Calculated properties

With DFT-PBEsol, we obtain for MoV₂TiS₆ (space group R3, #146) a density of electronic states g(E) within roughly 0.2 eV on either side of the Fermi level of 0.599 states/eV per atom.
With DFT-PBEsol, we obtain for AlZnIrTi (space group F-43m, #216) an elastic modulus C44 of 119.6 GPa and a polycrystalline Poisson's ratio ν (Hill average) of 0.373.
Calculations on Ga₂Rh₃Ca (space group P6/mmm, #191) (lattice fixed to that of LaRh₃Ga₂) with DFT (r2SCAN) yield an avg. NN distance rNN of 2.630 angstrom and an average distance from the Ca site to its 20 nearest neighbors of 3.399 angstrom.
Calculations on ZnBeS₂ (space group R3m, #160) (+0.8% biaxial strain parallel to (0001)) with DFT (r2SCAN) yield a lattice constant a of 3.659 angstrom, a c of 17.80 angstrom, a density of 3.344 g/cm3, an avg. NN distance rNN of 2.169 angstrom, a d_min(Zn–first shell) of 2.289 angstrom and a maximum first-shell Zn–neighbour separation r_max of 2.319 angstrom.
With DFT (r2SCAN), we obtain for FrRb3TeSe (space group I212121) an average ε∞ of 3.283 and a directionally averaged long-wavelength refractive index of 1.812.
Calculations on phi-In₂Ag (space group I4/mcm, #140) with PET-MAD-S 1.6 (machine-learned potential) yield an enthalpy of formation of -0.04 eV/atom.
Calculations on RbCsTeF₆ (space group P3, #143) (+1% biaxial strain parallel to (0001)) with DFT (r2SCAN) yield a volume per atom of 19.0 Å³ per atom.
With DFT-PBEsol, we obtain for CdCs₂Se₂ (space group Ibam, #72) a calculated E_gap of 1.97 eV.
Calculations on Cs4KNaAt6 (space group C2/m) with DFT (r2SCAN) yield a mixing energy relative to Cs₂KAt₃ and Cs₂NaAt₃ in the P-3m1 structure of 1.907 meV/atom.
Calculations on TlCaO₆Cl (space group P312, #149) with DFT-PBEsol yield a wavenumber of the lowest-lying optical phonon at the Brillouin zone centre (negative if imaginary) of -44.33 cm-1.
With r²SCAN+D4+SOC, we obtain for Al₂BaSe₂Te₂ (space group Cccm, #66) (-1% strain applied along the [100] axis) a strain energy of 0.657 meV/atom and a uniaxial normal stress (compression negative) of -0.651 GPa.
With BEEF-vdW, we obtain for LaClBrI (space group R3m, #160) a wavenumber of the lowest-lying optical phonon at the Brillouin zone centre (negative if imaginary) of 58.60 cm-1.
Calculations on Al₄Ga₂P₃Sb₃ (space group P-4m2, #115) with DFT (r2SCAN) yield a wavenumber of the lowest-lying optical phonon at the Brillouin zone centre (negative if imaginary) of 52.66 cm-1, a Tr(κL)/3 at 300 K of 26.46 W/(m·K), an in-plane (⊥ c) lattice thermal conductivity at 300 K of 31.95 W/(m·K), a lattice thermal conductivity κL along c at 300 K of 15.48 W/(m·K) and an average κL at 300 K (isotopically pure) of 27.18 W/(m·K).
Calculations on Pd₂Ti (space group I4/mmm, #139) (+3% strain applied along the [100] axis) with hybrid DFT (HSE06) yield a density of electronic states g(E) within roughly 0.2 eV on either side of the Fermi level of 0.362 states/eV per atom, an avg. Fermi velocity vF of 4.810 10⁵ m/s and a uniaxial normal stress (compression negative) of -1.100 GPa.
With HSE06+BSE, we obtain for SrGeP2O8 (space group C2/m) (-0.5% uniaxial strain along [010]) a lowest direct exciton binding energy of 1.212 eV and an index of refraction at 589 nm (excitons included) of 1.744.
Calculations on Si2ZrTiO8 (space group Cmm2) with hybrid DFT (HSE06) yield a calculated E_gap of 3.61 eV.
With LAK, we obtain for cubic BaFeO3 (space group Pm-3m) a net spin moment of 0.80 μ_B/atom. When BaFeO3 (Pm-3m) is measured, the saturation moment per atom is 0.7 μB (cubic perovskite, powder, in a saturating field, magnetisation).
With MS-PBEl, we obtain for Sb₃AlNAs₃ (space group Cm, #8) a volume per atom of 25.0 Å³ per atom.
Calculations on SrBa₃O₃ (space group R3m, #160) with DFT (r2SCAN) yield an enthalpy of formation of -2.28 eV/atom.
With DFT (r2SCAN), we obtain for α-BeO (-0.75% strain applied along the [0001] axis) a lattice constant a of 2.697 angstrom, a c of 4.343 angstrom, a density of 3.035 g/cm3, an avg. NN distance rNN of 1.644 angstrom, a d_min(O–first shell) of 1.644 angstrom and a maximum first-shell O–neighbour separation r_max of 1.645 angstrom. In experiments on unstrained BeO (P63mc), a = 2.698 Å and the density is 3000 kg/m³, or 3 g/cm³ (300 K).
With DFT (r2SCAN), we obtain for ordered In₀.₅Al₀.₅P (space group P-4m2, #115) a wavenumber of the lowest-lying optical phonon at the Brillouin zone centre (negative if imaginary) of 63.81 cm-1.
Calculations on BaHgGa2Al (space group I-4m2) with DFT-PBEsol (remark: without LO-TO splitting) yield a top zone-centre optical mode of 225 cm-1.
Calculations on In₃NaP₂Se₂ (space group P-4m2, #115) with hybrid DFT (HSE06) yield a lattice constant a of 4.188 angstrom, a c of 12.84 angstrom, a density of 4.329 g/cm3 and an avg. NN distance rNN of 2.605 angstrom.
With DD-RSH-CAM, we obtain for Li2GeF6 (space group P-31m) a calculated smallest direct gap of 13.79 eV.
Calculations on NaKAsH (space group P3m1, #156) with DFT (r2SCAN) yield a density of 2.321 g/cm3, an avg. NN distance rNN of 2.260 angstrom, a lattice constant a of 5.085 angstrom, a c of 4.410 angstrom and an average distance from the As site to its first coordination shell of 1.543 angstrom.
With DFT (LDA), we obtain for GaMnRu₂ (space group Fm-3m, #225) (lattice fixed to that of Co₂MnGa) a calculated E_gap of 0.00 eV.
With PET-OMAD-S (machine-learned potential), we obtain for CuBr₃ (space group R-3m, #166) (lattice fixed to that of AgBr₃) a wavenumber of the lowest-lying optical phonon at the Brillouin zone centre (negative if imaginary) of -64.91 cm-1.
With DFT-PBEsol, we obtain for Al₂Ga₂PAs₃ (space group Fmm2, #42) (+0.75% biaxial strain parallel to (001)) a strain energy of 0.888 meV/atom and an average in-plane stress (σxx + σyy)/2 (tensile > 0) of 0.851 GPa.
Calculations on MgScRuCu (space group F-43m) with MACE-MPA-0 (machine-learned potential) yield an enthalpy of formation of -0.24 eV/atom.
Calculations on RuO2 (space group P42/mnm) with DFT (r2SCAN) yield a lattice constant a of 4.480 angstrom, a c of 3.106 angstrom, a density of 7.087 g/cm3, an avg. NN distance rNN of 1.935 angstrom, a d_min(Ru–first shell) of 1.935 angstrom and a maximum first-shell Ru–neighbour separation r_max of 1.983 angstrom. In the lab, RuO2 (P42/mnm) shows a = 4.492, c = 3.107 Å (rutile, Guinier X-ray diffraction) and a density of 7.06 g/cm³.
With PET-OMat-S (machine-learned potential), we obtain for CdPb₄STe₄ (space group R3m, #160) ([11-20], [1-100] shear strain component = +1.2%) a strain energy of 0.109 meV/atom and a shearing stress (τ) of 0.078 GPa.
With DFT-PBEsol, we obtain for Al₄CuMo (space group R-3m, #166) a volume per atom of 16.6 Å³ per atom.